Simulation summary

Within PBEsol, FeCo$_{2}$Al (space group P4/mmm) is found to have a formation energy from the elements of -0.3 eV/atom. When FeCo2Al (alloy, Pm-3m) is measured, the formation enthalpy is -90 kJ/mol, or -0.2332 eV/atom (298 K, high-temperature direct synthesis calorimetry). SrNiSn3 (space group I4mm) was studied in PET-OMat-S (machine-learned potential), where its formation energy from the elements equals -0.4 eV/atom.